Computed values

DFT-LDA predicts that L12 MnNi3 (Pm-3m) has a density of states within about 0.2 eV of the Fermi energy of 1.274 states/eV per atom, a ⟨vF⟩ of 2.192 10⁵ m/s, a spin polarisation of the electronic states near the Fermi level of 13.42 % and a maximum local spin moment of 2.949 μ_B. In experiments on it, the ordered moment is 3.18 μB (Cu3Au type, ordered, for Mn, 298 K, neutron diffraction).
PET-MAD-S 1.6 (machine-learned potential) predicts that Pb8SeTe7 (C2/m) (uniaxially strained by +0.8% along [010]) has an average volume per atom of 34.5 Å³ per atom.
PET-OMAD-S (machine-learned potential) gives zinc-blende HgSe (F-43m) ((001) biaxial strain, ε = +0.75%) (remark: without LO-TO splitting) a highest Γ-point phonon frequency of 125 cm^-1. Measurements on unstrained HgSe (F-43m) find a highest zone-centre phonon of 132 cm⁻¹ (far-infrared reflectivity).
HSE06@PBE gives 3C-SiC ((001) biaxial strain, ε = +1.5%) a computed band gap of 2.00 eV. Experimentally, unstrained SiC (3C, F-43m) has a band gap of 2.23 eV.
DFT (PBEsol) predicts that CdTe (cadmium telluride) (P6_422) (+2% [0001] uniaxial strain, lateral dimensions fixed) has an elastic strain energy of 2.556 meV per atom and a σ_uniaxial (tensile > 0) of 1.342 GPa.
DFT (PBE) gives Fe4GeSi3 (R3) (+1% biaxial strain in the (0001) plane) a magnetic moment per atom of 0.48 μB/atom.
SevenNet-l3i5 (machine-learned potential) gives zinc-blende ZnS (F-43m) (-0.8% uniaxial strain along [110]) an average volume per atom of 20.2 Å³ per atom. Experiment gives unstrained ZnS (F-43m) a volume of 19.78 Å³/atom (diffraction).
PBE0@PBE gives smithsonite (ZnCO3) (R-3c) (+0.8% biaxial strain in the (0001) plane) a computed band gap of 6.67 eV.
DFT (PBE) gives CuPt-ordered InGaSb2 (at 6 gigapascals) a volume change of -10.60 %.
r2SCAN meta-GGA gives a sheet of Hf2ZrS4Se2 (+3.2% uniaxial strain along a shortest lattice vector) a lattice parameter along the a axis of 3.821 angstrom, a lattice parameter b of 19.08 angstrom, an average nearest-neighbor distance of 2.568 angstrom, a distance between the outermost atomic planes of 3.125 angstrom, a minimum first-shell distance around S of 2.527 angstrom and a longest S bond length in the first coordination shell of 2.592 angstrom.
PET-MAD-S 1.6+D3(BJ) (machine-learned potential) predicts that InGa5N6 (P31m) (-1% biaxial strain in the (10-10) plane) has an elastic strain energy of 2.550 meV per atom and an avg. in-plane stress (+ = tension) of -3.524 GPa.
r2SCAN meta-GGA predicts that Hg7SeSTe5 (Cm) (remark: doubtful) has a formation energy of -0.19 eV atom⁻¹.
DFT (PBE) predicts that SnGe5 (C2/m) (+0.5% biaxial strain in the (001) plane) has an average volume per atom of 26.0 Å³ per atom.
DFT (PBEsol) gives MnCoPtNi (Pmm2) (-0.5% biaxial strain in the (100) plane) a lattice parameter along the a axis of 2.650 angstrom, a lattice parameter b of 3.562 angstrom, a unit cell dimension c of 5.160 angstrom, a mass per unit volume of 12.53 g/cm3, an average nearest-neighbor distance of 2.464 angstrom and a minimum first-shell distance around Ni of 2.508 angstrom.
HSE06 hybrid DFT gives a 2D form of Pb4S3Se a computed band gap of 1.42 eV.
PBE+D3(BJ) gives PtPb2 (P-3m1) (on the lattice of PtSb2) a density of states within about 0.2 eV of the Fermi energy of 0.453 states/eV per atom, a ⟨vF⟩ of 11.58 10⁵ m/s, an elastic modulus C11 of 125.0 GPa, an elastic modulus C12 of 80.85 GPa, an elastic modulus C13 of 118.2 GPa and an elastic modulus C33 of 122.4 GPa.
DFT (PBEsol) predicts that Ta2NbVO10 (tantalum niobium vanadium oxide) (Pm) has a computed band gap of 0.83 eV.
PW91 predicts that CdSnS2 (cadmium tin sulfide) (P4/mmm) has an average volume per atom of 22.7 Å³ per atom.
DFT (PBE) gives RbLaZr2O6 (rubidium lanthanum zirconium oxide) (Amm2) ((001) biaxial strain, ε = +2.4%) a lattice parameter along the a axis of 8.589 angstrom, a lattice parameter b of 6.028 angstrom, a unit cell dimension c of 5.848 angstrom, a mass per unit volume of 5.514 g/cm3, an average nearest-neighbor distance of 2.211 angstrom and a minimum first-shell distance around Zr of 2.077 angstrom.
DFT (PBEsol) predicts that the Ir-Ni-Cd compound Ir3Ni3Cd8 (C2/m) (remark: doubtful: it includes the strain energy of another functional's geometry) has a formation energy of 0.16 eV atom⁻¹.
PBE+D3(BJ) gives CdI2-type HfS2 ((0001) biaxial strain, ε = +0.8%) an ε⊥ (normal to the (0001) plane) of -0.314 %.
DFT (PBE) gives the Ru-Pt compound Ru3Pt (Pm-3m) an elastic modulus C44 of 227.3 GPa, a Poisson's ratio (Voigt–Reuss–Hill average) of 0.239, a longitudinal wave velocity of the polycrystalline aggregate of 6.142 km s⁻¹, a transverse wave speed cT in a polycrystalline solid of 3.597 km s⁻¹ and a θD^el of 490.6 K.
PBE+U predicts that Gd5In2Bi6 (P2/m) has an average volume per atom of 30.8 Å³ per atom.
DFT (PBE) predicts that TaInB4 (tantalum indium boride) (Pmmm) has a formation energy of 0.16 eV atom⁻¹.